Computed values

Co3Al2Si3 (P-1), (10-1) surface, ending in CoAl over Si / r²SCAN / tensile surface stress averaged over directions 2.3 N/m
Ge2ON2 (Cmc21), Ge vacancy / HSE / transition level above valence band (+2/+1) 1.17 eV / transition level below conduction band (+2/+1) 3.26 eV / transition level above valence band (+1/0) 1.78 eV / transition level below conduction band (+1/0) 2.65 eV / transition level above valence band (0/-2) 3.43 eV / transition level below conduction band (0/-2) 1.01 eV
rhombohedral Ba3P2O8 (R-3m, no. 166), Y_Ba defect, site 3a at 0 0 0 / HSE / transition level above valence band (+1/0) 5.90 eV / transition level below conduction band (+1/0) 1.10 eV / transition level above valence band (0/-1) 5.92 eV / transition level below conduction band (0/-1) 1.08 eV / transition level above valence band (-1/-3) 5.97 eV / transition level below conduction band (-1/-3) 1.03 eV
trigonal Sc2CF2 (P-3m1, no. 164), C_i defect / r²SCAN+rVV10 with HSE06 band edges / transition level above valence band (+1/0) 0.98 eV / transition level below conduction band (+1/0) 0.87 eV / transition level above valence band (0/-1) 1.30 eV / transition level below conduction band (0/-1) 0.55 eV / transition level above valence band (-1/-2) 1.47 eV / transition level below conduction band (-1/-2) 0.38 eV
(001)-oriented monoclinic AuSbTe surface (C2/c, no. 15), Sb-terminated, with Au beneath / r²SCAN+rVV10 / tensile surface stress averaged over directions -0.5 N/m
(001)-oriented monoclinic SnBa2Te2Se2 surface (P2_1/m, no. 11), Ba-terminated, with Te beneath, from the bulk band edges / HSE / ionization potential 3.9 eV
(2-1-12)-oriented trigonal SnSrTeO6 surface (P312, no. 149), O-terminated, with O and SrSnTeO2 beneath / r²SCAN / surface energy 1.1 J/m2
orthorhombic GeS2 / r²SCAN+rVV10 / volume 25 Å³/atom [observed: volume 24.82 Å³/atom (diffraction)]
(010)-oriented orthorhombic NiTa2S5 surface (Cmcm, no. 63), terminated by 2 S, with 2 S and S beneath / r²SCAN+rVV10 / work function 5.5 eV
(01-12)-oriented rhombohedral Ca3Sr6Ba2 surface (R-3m, no. 166), Ca-terminated, with Sr beneath / r²SCAN / work function 2.6 eV
β-Si3N4, Si_N–H_i / HSE / transition level above valence band (+2/0) 1.78 eV / transition level below conduction band (+2/0) 4.00 eV / transition level above valence band (0/-2) 4.49 eV / transition level below conduction band (0/-2) 1.29 eV
rhombohedral Nb7TaLi8O24 (R3, no. 146), Ta_Nb defect, site 9b at 0.0 0.5 0.28 / r²SCAN with HSE06 band edges (remark: further charges may be stable; Its formation energy is below zero at every Fermi level, so either the crystal takes up this defect in bulk, or a competing phase that would limit it isn't listed) / emission width at 300 K (electron capture at charge +4) 0.97 eV